We ran rev-vdW-DF2 on CrMoO6 (P2_1/m) (under biaxial strain of -2.25% in the (001) plane) and found that its unit-cell parameter a is 3.950 Å, its b-axis lattice constant is 3.495 Å, its c lattice constant is 14.16 Å, its crystal density is 4.144 g/cm^3, its average nearest-neighbor distance is 1.705 Å and its minimum distance from Mo to its nearest neighbors is 1.684 Å.
When Sr2BiAsO6 (I4/m) (-1.5% biaxial strain in the (001) plane) is calculated with PBE, the unit-cell parameter a is 5.706 Å, the c lattice constant is 8.486 Å, the crystal density is 6.673 g/cm^3, the average nearest-neighbor distance is 2.067 Å, the minimum distance from O to its nearest neighbors is 1.864 Å and the maximum distance from O to its first-shell neighbors is 1.916 Å.
When ordered Sn0.25Ge0.75O2 (Pmmm) (under biaxial strain of +3% in the (001) plane) is calculated with PBE, the unit-cell parameter a is 3.085 Å, the b-axis lattice constant is 6.653 Å, the c lattice constant is 6.463 Å, the crystal density is 5.817 g/cm^3, the average nearest-neighbor distance is 1.972 Å and the minimum distance from Ge to its nearest neighbors is 1.938 Å.
In the lab, unstrained CdSiAs2 (chalcopyrite, I-42d) shows a density of 5.117 g/cm³ (X-ray). When cadmium silicon diarsenide (R3m) (under biaxial strain of -1.2% in the (0001) plane) is calculated with PBEsol, the unit-cell parameter a is 4.048 Å, the c lattice constant is 20.39 Å, the crystal density is 4.998 g/cm^3, the average nearest-neighbor distance is 2.401 Å, the minimum distance from As to its nearest neighbors is 2.283 Å and the maximum distance from As to its first-shell neighbors is 2.640 Å.
When Na6MnSi3P (P63mc) is calculated with PBE, the unit-cell parameter a is 9.382 Å and the c lattice constant is 7.048 Å.
We ran PBEsol on SbFeSe3 (R3) (+0.8% uniaxial strain along [11-20]) and found that its unit-cell parameter a is 6.724 Å, its c lattice constant is 16.84 Å, its crystal density is 6.224 g/cm^3, its average nearest-neighbor distance is 2.482 Å, its minimum distance from Se to its nearest neighbors is 2.408 Å and its maximum distance from Se to its first-shell neighbors is 2.864 Å.
As measured, CsAuI3 (I4/mmm) has a = 8.284, c = 12.092 Å (297 K, diffraction). We ran PBE on tetragonal CsAuI3 and found that its unit-cell parameter a is 8.465 Å, its c lattice constant is 12.51 Å, its crystal density is 5.263 g/cm^3, its average nearest-neighbor distance is 2.988 Å, its minimum distance from I to its nearest neighbors is 2.618 Å and its maximum distance from I to its first-shell neighbors is 2.699 Å.
When PtPd3Ge4 (Pm) (under biaxial strain of -1% in the (001) plane) is calculated with PBEsol, the unit-cell parameter a is 5.662 Å, the b-axis lattice constant is 3.584 Å, the c lattice constant is 6.233 Å, the crystal density is 10.57 g/cm^3, the average nearest-neighbor distance is 2.477 Å and the minimum distance from Pt to its nearest neighbors is 2.477 Å.
We ran rev-vdW-DF2 on Cu2PBr (P-6m2) and found that its unit-cell parameter a is 3.950 Å, its c lattice constant is 18.41 Å, its crystal density is 4.766 g/cm^3 and its average nearest-neighbor distance is 2.313 Å.
When NaLiTaNbO6 (R3) (-2.4% biaxial strain in the (0001) plane) is calculated with PBE, the unit-cell parameter a is 5.259 Å, the c lattice constant is 14.16 Å, the crystal density is 5.872 g/cm^3, the average nearest-neighbor distance is 1.960 Å, the minimum distance from Li to its nearest neighbors is 2.130 Å and the ε⊥ (normal to the (0001) plane) is 1.574 %.
When Ca3NCl3 (Pm-3m) (1 GPa) is calculated with PBEsol, the unit-cell parameter a is 5.290 Å, the crystal density is 2.698 g/cm^3, the average nearest-neighbor distance is 2.645 Å, the minimum distance from Ca to its nearest neighbors is 2.645 Å, the maximum distance from Ca to its first-shell neighbors is 2.645 Å and the volumetric change is -1.728 %.
When In2AlN3 (Cmc2_1) is calculated with PBEsol, the unit-cell parameter a is 10.18 Å, the b-axis lattice constant is 5.861 Å, the c lattice constant is 5.447 Å, the crystal density is 6.103 g/cm^3, the average nearest-neighbor distance is 1.983 Å and the minimum distance from In to its nearest neighbors is 2.151 Å.
When Y3Co6NiC2 (P6_3/mmc) is calculated with PBE, the unit-cell parameter a is 5.069 Å and the c lattice constant is 13.83 Å.
We ran PBEsol on a two-dimensional structure of PtSSe and found that its unit-cell parameter a is 3.614 Å, its average nearest-neighbor distance is 2.428 Å, its z_max − z_min of the atomic positions is 2.526 Å, its minimum distance from Pt to its nearest neighbors is 2.405 Å and its maximum distance from Pt to its first-shell neighbors is 2.475 Å.
When NbN (P63/mmc) is measured, a = 2.959, c = 11.271 Å (ε, hexagonal). When NbN (phase not stated) is measured, the density is 8.4 g/cm³ (298 K). We ran PBE on ε-niobium mononitride (P6_3/mmc) (relaxed from P63/mmc polymorph 1) and found that its unit-cell parameter a is 3.008 Å, its c lattice constant is 11.06 Å, its crystal density is 8.191 g/cm^3, its average nearest-neighbor distance is 2.207 Å and its minimum distance from Nb to any other atom is 2.193 Å.
When ordered Hf0.5Ti0.5B (Pmc2_1) is calculated with PBEsol, the unit-cell parameter a is 3.120 Å, the b-axis lattice constant is 4.733 Å, the c lattice constant is 6.277 Å, the crystal density is 8.886 g/cm^3, the average nearest-neighbor distance is 2.116 Å and the minimum distance from B to its nearest neighbors is 1.835 Å.
When TiSnTe4 (P3m1) is calculated with rev-vdW-DF2, the unit-cell parameter a is 3.959 Å, the c lattice constant is 13.18 Å, the crystal density is 6.282 g/cm^3 and the average nearest-neighbor distance is 2.875 Å.
We ran PBEsol on ordered Sn3P0.5As1.5 (R-3m) (1 GPa) and found that its unit-cell parameter a is 9.266 Å, its c lattice constant is 11.61 Å, its crystal density is 5.588 g/cm^3, its average nearest-neighbor distance is 2.810 Å, its minimum distance from P to its nearest neighbors is 2.784 Å and its maximum distance from P to its first-shell neighbors is 2.784 Å.
Measurements on HfCo (Pm-3m) find a = 3.164 Å (diffraction). We ran PBEsol on CsCl-type HfCo (remark: not the ground state) and found that its unit-cell parameter a is 3.108 Å, its crystal density is 13.13 g/cm^3 and its average nearest-neighbor distance is 2.692 Å.
We ran PBE on YLuGa2O6 (I-42m) (5 GPa) and found that its unit-cell parameter a is 5.336 Å, its c lattice constant is 7.598 Å, its crystal density is 7.665 g/cm^3, its average nearest-neighbor distance is 2.011 Å, its minimum distance from Ga to its nearest neighbors is 1.900 Å and its maximum distance from Ga to its first-shell neighbors is 1.973 Å.
When GaAl2AsSb2 (P3m1) (under biaxial strain of +1% in the (11-20) plane) is calculated with PBE, the unit-cell parameter a is 4.314 Å, the c lattice constant is 10.60 Å, the crystal density is 4.330 g/cm^3, the average nearest-neighbor distance is 2.597 Å, the minimum distance from Ga to its nearest neighbors is 2.658 Å and the maximum distance from Ga to its first-shell neighbors is 2.697 Å.
We ran PBE+D3(BJ) on ordered In0.625Ga0.375Te0.375Se0.625 (Cm) (-3% strain applied along the [010] axis) and found that its unit-cell parameter a is 34.18 Å, its b-axis lattice constant is 3.927 Å, its c lattice constant is 7.094 Å, its crystal density is 5.554 g/cm^3, its average nearest-neighbor distance is 2.606 Å and its minimum distance from Te to its nearest neighbors is 2.652 Å.
When Hf2Ti2CN3 (R3m) is calculated with PBE, the unit-cell parameter a is 3.143 Å, the c lattice constant is 30.58 Å, the crystal density is 9.647 g/cm^3, the average nearest-neighbor distance is 2.199 Å, the minimum distance from C to its nearest neighbors is 2.167 Å and the maximum distance from C to its first-shell neighbors is 2.254 Å.
When TlInBi2F8 (Cm) is calculated with PBE, the unit-cell parameter a is 8.057 Å, the b-axis lattice constant is 8.122 Å, the c lattice constant is 8.198 Å, the crystal density is 5.504 g/cm^3, the average nearest-neighbor distance is 2.299 Å and the lattice angle β of the conventional cell is 90.15 degrees.